crystal  space group  case  method  remark  ΔH$_{f}$ [eV per atom]  measured
SnPtSe$_{4}$  -  nanosheet  PBEsol  -  -0.4  -
B11 TiCu  -  -  PBE  -  -0.1  formation enthalpy = -22.25 kJ/mol (calorimetry)
ordered Cd$_{0.2}$Mg$_{0.6}$Hg$_{0.2}$S$_{0.8}$Te$_{0.1}$Se$_{0.1}$  #6  -  MACE-MPA-0 (machine-learned potential)  -  -0.9  -
ordered Ta$_{0.5}$Nb$_{0.5}$C  #187  -  PET-OMat-S (machine-learned potential)  -  -0.5  -
HfTiSiGeO8  I-4m2  -  PBE  -  -2.7  -
Rb2FCl  Pma2  -  PBE  -  -2.2  -
ordered Ga$_{0.5}$Al$_{0.5}$Sb  #8  -  r²SCAN  doubtful: it includes the strain energy of another functional's geometry  -0.2  -
BeCdO$_{2}$  #31  -  LDA  -  -2.0  -